| Compound | Symmetry | System | experiment | Functional | Remark | Result |
|---|---|---|---|---|---|---|
| CuGaS2 | P3m1 | -2% biaxial strain in the (10-10) plane | unstrained CuGaS2 (I-42d): volume = 18.75 Å³/atom (diffraction) | PET-OMAD-S (machine-learned potential) | - | atomic volume 18.1 Å3/atom |
| orthorhombic ordered GaP₀.₂₅As₀.₇₅ | Amm2 | +1.2% strain applied along the [100] axis | - | GFN1-xTB (tight binding) | - | E(ε) − E(0) 0.844 meV atom⁻¹; σ (uniaxial, tension positive) 0.949 GPa |
| trigonal SnIn₂Cu₉ | P3̄m1 | - | - | RPBE | - | DOS near E_F (about ±0.4 eV) 0.279 states/eV per atom |
| SnSSe | P2/m | - | - | r2SCAN+D3(BJ) | - | atomic volume 24.7 Å3/atom |
| Pd6GeSi2 | P-62m | +1.5% uniaxial strain along [11-20] | - | SevenNet-0 (machine-learned potential) | doubtful: it relaxed to a cell whose proportions differ from the given one's by over 8% | E(ε) − E(0) 0.400 meV atom⁻¹; σ (uniaxial, tension positive) 0.552 GPa |
| ZrTiGe2 | Amm2 | - | - | DFT (PBE) | - | DOS near E_F (about ±0.2 eV) 0.458 states/eV per atom |
| orthorhombic BeBrCl | Pbam | -1% strain applied along the [001] axis | - | PBE+D3(BJ) | - | longest Br bond length in the first coordination shell 2.184 Å; mean lateral strain ε_lat 0.204 % |
| tetragonal CuOsZr₂ | P4/mmm | - | - | DFT (r2SCAN) | - | DOS near E_F (about ±0.2 eV) 0.744 states/eV per atom; average Fermi velocity 3.384 10⁵ m/s |
| Sc7AlN8 | C2/m | +1% uniaxial strain along [010] | - | MACE-MPA-0 (machine-learned potential) | - | atomic volume 11.2 Å3/atom |
| trigonal BiCuRb₂Cl₆ | P3̄m1 | - | - | PET-OMat-S (machine-learned potential) | without LO-TO splitting | highest optical phonon frequency at Γ 250 cm⁻¹ |
| InAlSb2 | R3m | - | - | CHGNet 0.3.0 (machine-learned potential) | - | atomic volume 33.2 Å3/atom |
| SnSiS4 | C2 | - | - | DFT (r2SCAN) | doubtful: it includes the strain energy of another functional's geometry | formation energy per atom -0.49 eV atom⁻¹ |